Na6Si2O7 in P1 by DFT (r2SCAN) -> density ρ 2.65 g/cm³, energy relative to competing phases 63 meV atom⁻¹, cohesive energy per atom 4.70 eV per atom
RbMnF4 in No. 127 by DFT (PBE) -> volume 17 Å3/atom [experimental value: RbMnF4 (P21/c): volume = 15.33 Å³/atom (293 K, diffraction)]
Ba3Sn2O4Te3 in R3m by DFT (r2SCAN) -> electronic contribution to the dielectric constant from r2SCAN 5.08
KFeMo2O8 in No. 164, gap: HSE06, wavelength: 589, thickness: 500 by r²SCAN+U with independent particles and HSE06's gap -> ion-clamped dielectric constant within the independent-particle approximation (IPA) 3.72
Ra2TiReO6 in No. 164 by r²SCAN+U -> volume 14 Å3/atom
CsLi2Ba2MgF9 in P63/mmc by DFT (r2SCAN) -> density ρ 5.02 g/cm³, cohesive energy per atom 4.84 eV per atom
Ca3Lu4O9 in No. 12 by DFT (r2SCAN) -> bulk modulus 139 GPa
hexagonal CsVCl3 in No. 194 by hybrid DFT (HSE06) -> maximum local magnetic moment 2.45 μB, saturation magnetic polarisation J_s 0.00 T, energy of the lowest non-ferromagnetic order relative to the ferromagnetic state -109 meV per magnetic atom [experimental value: ordered moment = 1.97 μB (for V, neutron diffraction)]
Cr2VSbO8 in No. 44 by DFT (PBE) -> density ρ 5.33 g/cm³, energy relative to competing phases 33 meV atom⁻¹, cohesive energy per atom 5.31 eV per atom
NaUSn6 in Fm-3m by DFT (PBE) -> total magnetic moment per atom 0.0 μB per atom
TlMn7O12 in No. 204 by DFT (r2SCAN) -> volume 10 Å3/atom
TiNb in No. 65 by DFT (r2SCAN) -> maximum local magnetic moment 0.81 μB, saturation magnetic polarisation J_s 0.37 T, absolute value of the spin polarization at E_F 19 %, energy of the lowest non-ferromagnetic order relative to the ferromagnetic state 7 meV per magnetic atom
LiAlS2 in No. 33 by hybrid DFT (HSE06) -> theoretical band gap E_g 5.3 eV
Ti3Re3Ge2Si in P-62m by DFT (r2SCAN) -> E_f -0.7 eV per atom
AlO(OH) in No. 43 by hybrid DFT (HSE06) -> theoretical minimum direct energy gap 7.93 eV, density ρ 3.59 g/cm³, energy relative to competing phases 51 meV atom⁻¹ [experimental value: AlO(OH) (diaspore, Pnma): density = 3.37 g/cm³ (calculated from unit cell, X-ray cell)]
Sr3Lu2O5Br2 in No. 139 by hybrid DFT (HSE06) -> total magnetic moment per atom 0.0 μB per atom
LiCuO2 in R-3m by DFT (PBEsol) -> density ρ 4.96 g/cm³
MnPd5P in No. 123 by DFT (r2SCAN) -> volume 15 Å3/atom
Pd3Cu4Be8 in I4/mmm by DFT (r2SCAN) -> E_f -0.3 eV per atom
Sr3LaCd4 in No. 229 by DFT (r2SCAN) -> E_f -0.4 eV per atom
Pr2FeIrO6 in P21/c by DFT (r2SCAN) (remark: 4f moments left out) -> maximum local magnetic moment 3.78 μB, saturation magnetic polarisation J_s 0.00 T, energy of the lowest non-ferromagnetic order relative to the ferromagnetic state -20 meV per magnetic atom
W2Be2C3 in R-3m by DFT (r2SCAN) -> total magnetic moment per atom 0.0 μB per atom
L10 CoPt in P4/mmm by DFT (r2SCAN) -> E_f -0.1 eV per atom
CsIr2SnSb in No. 107 by DFT (r2SCAN) -> total magnetic moment per atom 0.0 μB per atom